ordered Hf0.25Zr0.75O2 (Amm2), neutral Hf-on-Zr antisite (HfZr) (site 1 of 2), 24-atom supercell, elemental reference states by PBEsol => E_form -0.3 eV
rhombohedral lanthanum aluminum oxide by HSE06 => calculated max. energy gap near EF 5.514 eV, calculated occupied-unoccupied gap 5.514 eV; vs experimental value: band gap = 5.6 eV (single crystal, optical measurement)